Simulation summary

crystal, space group, case, theory, remark, result, measured
CsFe2As2, I4/mmm, "(101) slab, slab thickness = 7.2 Å", PW91, -, vacuum work function 3.3 eV, "CsFe2As2 (122-type iron arsenide, I4/mmm): work function 1.3 eV ((001) face, photoemission spectroscopy)"
Na6PbO5, I4mm, "cadmium on the sodium site (Cd_Na) (4-fold site), 16.7% Cd doping", PBE, -, lattice parameter along the a axis 7.998 Å; c lattice constant 5.737 Å; average distance from the impurity site to the 4 nearest atoms 2.232 Å; ΔV/V (per-atom volumes) 6.369 %, -
cobalt, Fd-3m, "(001) slab, slab thickness = 4.3 Å", PBEsol, -, "near-Fermi-level density of states (DOS, window half-width ≈ 0.2 eV) 1.365 states/eV per atom; spin polarisation in the vicinity of the Fermi level -74.95 %; largest atomic spin magnetic moment 1.804 μB", -
WMo2Si6, C222, "(001) slab, slab thickness = 19.8 Å", r2SCAN, doubtful: it includes the strain energy of another functional's geometry, surface energy 2.1 J/m^2, -
corundum-type In2O3, R-3c, "(0001) surface, 7.4 Å film", r2SCAN+rVV10, doubtful: it includes the strain energy of another functional's geometry, surface energy 1.5 J/m^2, -
As2SeS2, Cm, -, PBE+D4, -, m_e* 0.33 m0, -
Sc4AlGaN6, Cmmm, -, PBEsol, -, frequency of the highest optical mode at Γ in the computed cell 679.3 1/cm; mixing energy relative to Sc2GaN3 and Sc2AlN3 in the I4/mmm structure 1.702 meV atom⁻¹, -
Sn2SiGeC4, P-4m2, "neutral antisite germanium on the silicon sublattice (Ge_Si), 32-atom supercell, referenced to the pure elements", rVV10, doubtful: it includes the strain energy of another functional's geometry, energy of formation 1.2 eV, -
TiPt3Si4, Pm, "gallium on the silicon site (Ga_Si) (site 2 of 4), 1 out of 16", WC, -, "near-Fermi-level density of states (DOS, window half-width ≈ 0.4 eV) 0.490 states/eV per atom", -
α-cristobalite silica, P41212, "(100) slab, slab thickness = 10.1 Å", LDA, -, valence band maximum below the vacuum level 6.7 eV, SiO2 (amorphous): ionisation energy 9.4 eV
gamma-yttrium disilicate, -, "(010) slab, slab thickness = 10.8 Å", r2SCAN, -, valence band maximum below the vacuum level 6.7 eV, -
InGaSSe, R3m, "sheet, 2 layers", HSE06@PBE, -, "theoretical direct gap E_g,dir 1.928 eV", -
GaVC2, P3m1, -, PET-OMAD-S (machine-learned potential), -, average volume per atom 12 A^3/atom, -
HfZrMo4, F-43m, -, optB88-vdW, -, "near-Fermi-level density of states (DOS, window half-width ≈ 0.4 eV) 0.631 states/eV per atom", -
PtNi2CuAl6, P3m1, -, PBEsol, -, "near-Fermi-level density of states (DOS, window half-width ≈ 0.4 eV) 0.226 states/eV per atom", -
FePd, R-3m, "(11-20) surface, 8.0 Å film", LDA, doubtful: it includes the strain energy of another functional's geometry, surface energy 2.4 J/m^2, -
wurtzite zinc oxide, -, "neutral interstitial zinc (Zn_i), 36-atom simulation cell", PBEsol, -, theoretical widest band gap in the vicinity of the Fermi level 0.341 eV; theoretical energy separation between the highest filled and lowest empty states 0.000 eV, "undoped ZnO (wurtzite, P63mc): band gap 3.2 eV"
SnGeSe3S, -, sheet, SCAN, -, valence band maximum below the vacuum level 6.1 eV, -
LiInOTe, Pmm2, "tin on the indium site (Sn_In), 1 out of 8", PBEsol, doubtful: it includes the strain energy of another functional's geometry, energy of substitution 0.1 eV, -
Ti5Pd3Si8, Pm, -, PBEsol, -, lattice parameter along the a axis 6.330 Å; length of lattice vector b 3.723 Å; c lattice constant 9.819 Å, -
Y3InAlN5, Imm2, -, PBEsol, -, m_e* 0.31 m0, -
W4Se5S3, Cm, "bismuth on the sulfur site (Bi_S) (site 1 of 3), 1 out of 6", PBE+D3(BJ), "doubtful: the moment doesn't fit the electron count, so bands are partly filled on this k-mesh", theoretical widest band gap in the vicinity of the Fermi level 0.567 eV; theoretical energy separation between the highest filled and lowest empty states 0.000 eV, -
calcite-type indium borate, -, "nitrogen on the oxygen site (N_O), 16.7% N doping", PBEsol, -, total spin magnetic moment of the cell 1 μB; largest atomic spin magnetic moment 0.549 μB, -
Au3Ag2, -, "slab model of the (001) surface, ~7 Å thick ({110} of the parent cubic lattice)", PBE, -, "near-Fermi-level density of states (DOS, window half-width ≈ 0.2 eV) 0.271 states/eV per atom", -
scheelite-type yttrium orthovanadate, I41/a, "(001) slab, slab thickness = 8.3 Å", PBEsol, -, surface energy 0.8 J/m^2, -
zinc-blende AlP, F-43m, "neutral Al interstitial, 32-atom cell, Al-rich", PBE, doubtful: it includes the strain energy of another functional's geometry, energy of formation 3.9 eV, -
Sc3InN4, Pmmm, -, HSE06, -, theoretical band gap 1.6 eV, -
YNbB4, Pmmm, "Hf substituting for Nb, 1 in 4", optB88-vdW, doubtful: it includes the strain energy of another functional's geometry, energy of substitution -1.0 eV, -
CuSnO2, P4mm, "sheet, 3 layers", rev-vdW-DF2, doubtful, "near-Fermi-level density of states (DOS, window half-width ≈ 0.2 eV) 0.302 states/eV per atom", -
Cu2GaAlO4, C2/m, "neutral copper vacancy (V_Cu), 32-atom supercell at +2.4% equibiaxial strain parallel to (10-10), pure elements as reservoirs", LDA, doubtful: it includes the strain energy of another functional's geometry, energy of formation 1.6 eV, -
SrCa2F6, -, "slab model of the (110) surface, ~10 Å thick ({111} of the parent cubic lattice)", PBE, -, valence band maximum below the vacuum level 7.9 eV, -
AuCuSn2, Imm2, "(010) slab, slab thickness = 5.2 Å", PBE, -, "near-Fermi-level density of states (DOS, window half-width ≈ 0.2 eV) 0.592 states/eV per atom", -